VF₃ (Pnma) was studied in r²SCAN+U, where its magnetic moment equals 0.50 μB per atom.
MoCrSr₂O₅ (I4mm) was studied in r²SCAN, where its magnetic moment equals 0.00 μB per atom.
Sr2GeTcO6 (Cmmm) was studied in r²SCAN+rVV10, where its magnetic moment equals 0.00 μB per atom.
Within r²SCAN, InCuRh₂ (Fm3̄m) is found to have a magnetic moment of 0.00 μB per atom.
Within r²SCAN, Mn₂Bi₂Se₅ (P3̄m1) is found to have a magnetic moment of 0.00 μB per atom.
Ir₅NiSi₂ (I422) was studied in r²SCAN, where its magnetic moment equals 0.11 μB per atom.
Within r²SCANh, Ba2GaNbO6 (P-3m1) is found to have a magnetic moment of 0.00 μB per atom.
Within r²SCAN+rVV10, AgI (P3̄m1) is found to have a magnetic moment of 0.00 μB per atom.
Within r²SCAN, GaAuSc (P6̄2m) is found to have a magnetic moment of 0.00 μB per atom.
Within PBE, FeY₇Ge (Immm) is found to have a magnetic moment of 0.09 μB per atom.
Within r²SCAN+U, Fe₄KRbO₈ (P312) is found to have a magnetic moment of 0.00 μB per atom.
Within r²SCAN, ReNbSi (P6̄2m) is found to have a magnetic moment of 0.00 μB per atom.
Pd₃PbO₆ (Cmmm) was studied in r²SCAN (remark: the magnetic order is undecided), where its magnetic moment equals 0.05 μB per atom.
IrNa₂F₆ (P3̄1m) was studied in r²SCAN, where its magnetic moment equals 0.00 μB per atom.
Within HSE06, Pd₃Ba₂O₄Cl₂ (I4/mmm) is found to have a magnetic moment of 0.00 μB per atom.
Within rev-vdW-DF2, Tl2HgO2 (P21/c) is found to have a magnetic moment of 0.00 μB per atom.
LiV2O4 (Cm) was studied in r²SCAN+U, where its magnetic moment equals 0.43 μB per atom.
RbMnTiO4 (C2/m) was studied in r²SCAN+U+rVV10, where its magnetic moment equals 0.00 μB per atom.
Within r²SCAN+rVV10, ReO₃Cl (P2₁/c) is found to have a magnetic moment of 0.00 μB per atom.
Within PBE0, CsNbF6 (P3m1) is found to have a magnetic moment of 0.00 μB per atom.
GaAu₂Mg (P6₃/mmc) was studied in PBE, where its magnetic moment equals 0.00 μB per atom.
PtRuV (I4₁/amd) was studied in r²SCAN, where its magnetic moment equals 0.15 μB per atom.
V₄GaSe₈ (R3m) was studied in PBE, where its magnetic moment equals 0.08 μB per atom. In experiments on it, the saturation moment per atom is 0.06462 μB (rhombohedral lacunar spinel, single crystal, in a saturating field, SQUID magnetometry).
CuAgF₆ (R3̄) was studied in PBE, where its magnetic moment equals 0.00 μB per atom.
Within r²SCAN+rVV10, CdRbF₃ (P4/mbm) is found to have a magnetic moment of 0.00 μB per atom.
Bi₂Ge₂O₇ (P1̄) was studied in r²SCAN, where its magnetic moment equals 0.00 μB per atom.
Within PBE, TiRh2 (P6422) is found to have a magnetic moment of 0.00 μB per atom.
Within r²SCAN+rVV10, K3OsN3 (R-3c) is found to have a magnetic moment of 0.00 μB per atom.
Within r²SCAN+rVV10, Y₂NF₂ (P3̄m1) is found to have a magnetic moment of 0.00 μB per atom.
Within r²SCAN, Hf2Rh (I4/mcm) is found to have a magnetic moment of 0.00 μB per atom.
LaAu2In (Cmcm) was studied in PBE, where its magnetic moment equals 0.00 μB per atom.
FeNbSb (P6₃mc) was studied in r²SCAN, where its magnetic moment equals 0.00 μB per atom.